Calculated properties

formula & space group & system & method & remark & result & lab value \\
\hline
Ga$_{2}$Al$_{3}$N$_{5}$ & I4/mmm & under 4 GPa pressure & HSE06 & - & computed lowest direct bandgap 4.427 eV & Ga2Al3N5 (alloy, P63mc): band gap 5.0 eV (film, 10 K, band-edge photoluminescence peak) \\
CsLiGeF$_{6}$ & P312 & -3% (0001) biaxial strain & HISS & - & computed lowest direct bandgap 9.731 eV; elastic strain energy 5.456 meV per atom; average in-plane stress (σ$_{xx}$ + σ$_{yy}$)/2 (tensile > 0) -1.818 GPa & - \\
SbOBr & P4/nmm & - & OFR2 & - & computed lowest direct bandgap 2.035 eV & - \\
As$_{2}$S$_{3}$ & Pnma & - & rev-vdW-DF2 & - & computed lowest direct bandgap 1.106 eV & As2S3 (phase not stated): smallest direct gap 2.8 eV (single crystal, absorption) \\
Li$_{3}$Ta$_{2}$BiO$_{9}$ & P$\bar{3}$m1 & - & HSE12 & - & computed lowest direct bandgap 4.335 eV & - \\
YScAl$_{2}$N$_{4}$ & P2/m & - & HSE06 & - & computed lowest direct bandgap 1.738 eV & - \\
stannite Cu$_{2}$CdSnTe$_{4}$ & - & uniaxial strain ∥ [100]: +1.5% & Hartree-Fock & doubtful & computed lowest direct bandgap 6.167 eV & - \\
PtSnSeS$_{2}$ & C2/m & -0.75% (010) biaxial strain & LDA & doubtful: the step to a band edge, which was taken from another method's bands, may not hold here & computed lowest direct bandgap 0.974 eV & - \\
Sr$_{2}$GeO$_{4}$ & I4/mmm & (001) plane strained biaxially by +2%, remaining dimensions unchanged & r²SCAN & - & computed lowest direct bandgap 3.669 eV & - \\
Sc$_{2}$GaN$_{3}$ & Immm & (001) plane strained biaxially by +2.4%, remaining dimensions unchanged & B3LYP & - & computed lowest direct bandgap 3.339 eV & - \\
Mg2CdO3 & P-3m1 & +1.6% biaxial strain in the (10-10) plane, other dimensions held & r²SCAN & - & computed lowest direct bandgap 2.601 eV & - \\
NaLiNb$_{2}$S$_{4}$ & P$\bar{3}$m1 & - & HSE06 & - & computed lowest direct bandgap 1.926 eV & - \\
MgCd$_{3}$S$_{3}$Se & P3m1 & under 1 GPa pressure & HSE03 & - & computed lowest direct bandgap 1.851 eV & - \\
PoTeSe$_{4}$ & P2/m & applied [100]–[010] shear of +3.6% & B3PW91 & - & computed lowest direct bandgap 0.972 eV & - \\
10H-SiC & P3m1 & - & DD-r2SCANH & - & computed lowest direct bandgap 4.484 eV & SiC (cubic, F-43m): smallest direct gap 6.0 eV (300 K) \\
Al$_{2}$SSe$_{2}$ & Cc & - & DD-r2SCANH & - & computed lowest direct bandgap 4.437 eV & - \\